r2SCAN+SOC run on rock-salt InN (space group Fm-3m), on the lattice of ScN finished: bulk elastic modulus = 290 GPa; vs measured: unstrained InN (Fm-3m): bulk modulus = 170 GPa
MACE-MPA-0 (machine-learned potential) run on Cd6S5Se (space group P3m1) finished: bulk elastic modulus = 49 GPa
PET-OMat-S (machine-learned potential) run on C2NbSi (space group P3m1) finished: bulk elastic modulus = 187 GPa
rVV10 run on Bi4GeS8Sn (space group C2/m) finished: bulk elastic modulus = 41 GPa
PET-OMat-S (machine-learned potential) run on AuCuSn2 (space group Pmma) finished: bulk elastic modulus = 72 GPa
PBEsol run on BaMoO8P2 (space group P-3m1) finished: bulk elastic modulus = 75 GPa
PET-MAD-S 1.6 (machine-learned potential) run on CNNbTi (space group P4/mmm) finished: bulk elastic modulus = 253 GPa
LDA run on cubic perovskite strontium titanate finished: bulk elastic modulus = 201 GPa; vs measured: bulk modulus = 174.1 GPa (adiabatic)
WC run on B1 niobium carbide finished: bulk elastic modulus = 318 GPa; vs measured: bulk modulus = 296 GPa
PET-MAD-S 1.6 (machine-learned potential) run on AlGa2PSb2 (space group P3m1) finished: bulk elastic modulus = 56 GPa
CHGNet 0.3.0 (machine-learned potential) run on cubic perovskite lead metastannate finished: bulk elastic modulus = 136 GPa
PBE+D3(BJ) run on InP (space group R-3m) finished: bulk elastic modulus = 58 GPa; vs measured: InP (zincblende, F-43m): bulk modulus = 72.3 GPa (300 K, derived from measured elastic stiffnesses)
rVV10 run on CuH4NiO4 (space group P-1) finished: bulk elastic modulus = 56 GPa
PBE run on InAuP2 (space group P-4m2) finished: bulk elastic modulus = 63 GPa
GFN1-xTB (tight binding) run on Sn3Si5 (space group P3m1) finished: bulk elastic modulus = 65 GPa
PBE run on rock-salt magnesium selenide (space group Fm-3m) finished: bulk elastic modulus = 61 GPa; vs measured: bulk modulus = 62.8 GPa (powder, energy-dispersive X-ray diffraction under pressure)
optB88-vdW run on Ga2PSb (space group P-4m2) finished: bulk elastic modulus = 53 GPa
rev-vdW-DF2 run on Cu3Pt (space group Pm-3m) finished: bulk elastic modulus = 178 GPa
PET-OMAD-S (machine-learned potential) run on AlIn6Sb7 (space group I-4m2) finished: bulk elastic modulus = 45 GPa
PBEsol run on AgCs2I6Y (space group Fm-3m) finished: bulk elastic modulus = 22 GPa
Stillinger-Weber (force field) run on Hg4SSeTe2 (space group Pm) finished: bulk elastic modulus = 49 GPa
PET-OMat-S (machine-learned potential) run on C4Sn (space group R3m) finished: bulk elastic modulus = 200 GPa
Stillinger-Weber (force field) run on Cd3SSe5Zn3 (space group P3m1) finished: bulk elastic modulus = 65 GPa
GFN1-xTB (tight binding) run on GeSi14Sn (space group P-42m) finished: bulk elastic modulus = 83 GPa